{"formula": "LaTe", "sg": "P-6m2", "xc": "r²SCAN", "ρ_calc [g/cc]": 6.33, "cohesion energy [eV atom⁻¹]": 4.85, "electronic DOS g(E_F) [per eV per atom]": 0.393, "measured": "LaTe (cubic, Fm-3m): density = 6.68 g/cm³ (theoretical density)"}
{"formula": "tetragonal Ba5Nb2O9 (barium niobium oxide)", "sg": "I4/mmm", "xc": "r²SCAN", "E_f [eV atom⁻¹]": -2.98}
{"formula": "K2HgCl4", "sg": "Pbam", "xc": "r2SCAN+rVV10", "volume per atom [A^3/atom]": 28.2, "measured": "K2HgCl4 (Pnma): volume = 30.60 Å³/atom (diffraction)"}
{"formula": "trigonal CaCdS2 (calcium cadmium sulfide)", "sg": "P3m1", "case": "(01-12) facet", "xc": "r²SCAN", "γ_surf [J/m^2]": 0.55}
{"formula": "Rh2Zr2O7", "sg": "Fd-3m", "xc": "r²SCAN", "r2SCAN high-frequency relative permittivity": 7.33}
{"formula": "rhombohedral NbSi2AsP3", "sg": "R3m", "xc": "r2SCAN+rVV10", "bulk elastic modulus [GPa]": 50}
{"formula": "orthorhombic ScGaTi2Ta2O12", "sg": "Cmm2", "xc": "r²SCAN", "volume per atom [A^3/atom]": 11.0}
{"formula": "MnSn(BO3)2", "sg": "R-3", "xc": "r2SCAN+U", "maximum atomic magnetic moment μ_max [Bohr magnetons]": 4.33, "saturation magnetisation μ_0M_s [T]": 0.00, "energy gain of the FM state over the most stable alternative spin configuration [meV per magnetic atom]": -1, "measured": "saturation moment per atom = 0.502 μB (powder, in a saturating field, 1.8 K, saturation magnetization in fields up to 14 T)"}
{"formula": "tetragonal Ag2AlBSe4", "sg": "I-4", "case": "(110) facet", "xc": "r²SCAN", "γ_surf [J/m^2]": 0.52}
{"formula": "tetragonal TiNbMn2Ni4Sb4", "sg": "I-4", "xc": "r²SCAN", "bulk elastic modulus [GPa]": 127}
{"formula": "hexagonal intermetallic ThHg2", "sg": "P6_3/mmc", "xc": "r²SCAN", "α²F-weighted log-average phonon energy from r2SCAN [meV]": 7.5, "electron–phonon coupling constant times mean square phonon energy [meV²]": 19}
{"formula": "monoclinic Ca4Ti2Ta3N9 (calcium titanium tantalum nitride)", "sg": "P2/m", "xc": "r²SCAN", "intermediate principal plasma energy normalized to the largest": 0.98, "α_sol (flat surface) [%]": 54, "daylight transmittance at a film thickness of 200 nm [%]": 1, "negative of the ratio of the real to the imaginary part of the permittivity at 555 nm": 0.00, "555 nm reflectivity [%]": 23, "reflectance contrast between polarisations at 555 nm [points]": 13}